compound & space group & system & functional & remark & result & measured \\
\hline
HfO$_2$ (polar orthorhombic Pca2₁) doped with In on 18.8% of the cation sublattice and charge-balanced by vacancies on 4.69% of O sites & - & stress-free, one quasi-random Hf26In6O61 cell & DFT-LDA & not checked against measurements & lattice constant a 5.150 Å; lattice constant b 5.019 Å; lattice constant c 5.047 Å & - \\
cubic antiperovskite AlLa$_3$N & - & - & r2SCAN meta-GGA & without dispersion, so weakly bound layers or chains may lie too far apart & lattice constant a 5.101 Å & a = 5.09 Å (X-ray diffraction) \\
rutile TiO2 with 2 Al for Ti and 1 O vacancy in 8 formula units & - & lowest arrangement found, (101) film at +1% biaxial strain, space group P1, the ideal rutile cell's axes & DFT (PBEsol) & not checked against measurements & lattice constant a 4.575 Å; lattice constant b 4.594 Å; lattice constant c 2.941 Å; volume per formula unit 30.89 Å³; largest deviation of a cell angle from 90° 2.0 degrees & - \\
Hf$_2$Ni$_2$Sn & P4/mbm, No. 127 & - & r2SCAN meta-GGA & the lattice has imaginary phonons at 295 K in one or more functionals & lattice constant a 7.0242 Å; lattice constant c 3.3774 Å & - \\
wurtzite GaN with La on 8.33% of the cation sites & - & (0001) film at +3% biaxial strain, one quasi-random Ga44La4N48 cell & r2SCAN+rVV10 & not checked against measurements & lattice constant a 3.346 Å; lattice constant c 5.155 Å & - \\
wurtzite AlN with Ga on 16.7% of the cation sites & - & stress-free, one quasi-random Al40Ga8N48 cell & DFT-LDA & - & lattice constant a 3.098 Å; lattice constant c 4.984 Å & - \\
Hf$_{0.5}$Zr$_{0.5}$O$_2$ (polar orthorhombic Pca2₁) doped with Mg on 3.12% of the cation sublattice and charge-balanced by vacancies on 1.56% of O sites & - & (111) film at -2% biaxial strain, one quasi-random Zr16Hf15MgO63 cell & DFT (PBEsol) & not checked against measurements & lattice constant a 5.189 Å; lattice constant b 5.008 Å; lattice constant c 5.036 Å & - \\
Be-Si co-doped wurtzite GaN with 25% Be and 25% Si on the cation sites & - & stress-free, one quasi-random Ga24Be12Si12N48 cell & r2SCAN+rVV10 & not checked against measurements & lattice constant a 3.034 Å; lattice constant c 4.934 Å & - \\
Mg-substituted ZnO in the layered hexagonal phase, kept flat, with Mg at 33.3% cation-site occupancy & - & clamped to the wurtzite phase's (0001) plane at 0% biaxial strain, one quasi-random Zn32Mg16O48 cell & r2SCAN+rVV10 & not checked against measurements & lattice constant a 3.239 Å; lattice constant c 4.679 Å & - \\
zinc blende GaN co-doped with 16.7% Zn and 16.7% Si on the cation sites & - & stress-free, one quasi-random Ga32Zn8Si8N48 cell & r2SCAN meta-GGA & not checked against measurements & lattice constant a 4.454 Å & - \\
beryllium and hafnium co-doped AlN, rocksalt phase, at 4.17% and 4.17% of the cation sites, respectively & - & stress-free, one quasi-random Al44Be2Hf2N48 cell & DFT (PBEsol) & not checked against measurements & lattice constant a 4.073 Å & - \\
wurtzite-structure Ga$_{0.75}$Sc$_{0.25}$N with 2.08% of its cation sites occupied by La & - & stress-free, one quasi-random Ga35Sc12LaN48 cell & r2SCAN+rVV10 & not checked against measurements & lattice constant a 3.282 Å; lattice constant c 5.214 Å & - \\
La,Si-codoped polar orthorhombic (Pca2_1) Hf$_{0.5}$Zr$_{0.5}$O$_2$ with La on 12.5% and Si on 6.25% of the cation sites and compensating vacancies on 3.12% of the O sites & - & stress-free, one quasi-random Hf13Zr13La4Si2O62 cell & DFT (PBEsol) & not checked against measurements & lattice constant a 5.334 Å; lattice constant b 5.105 Å; lattice constant c 5.121 Å & - \\
sphalerite-structure AlN:Sc (33.3 at.% of cations) & - & stress-free, one quasi-random Al32Sc16N48 cell & r2SCAN meta-GGA & - & lattice constant a 4.537 Å & - \\
layered hexagonal (held flat) ZnO with Cd on 16.7% of the cation sites & - & stress-free, one quasi-random Zn40Cd8O48 cell & DFT-LDA & not checked against measurements & lattice constant a 3.434 Å; lattice constant c 4.494 Å & - \\
180° DW on (10$\bar{1}$0) in wurtzite-type Zn$_{0.833}$Mg$_{0.167}$O & - & the zigzag inversion boundary IDB*, one random arrangement of 216 sites & r2SCAN+rVV10 & - & lattice constant a (of a single domain) 3.232 Å; lattice constant c (of a single domain) 5.178 Å & - \\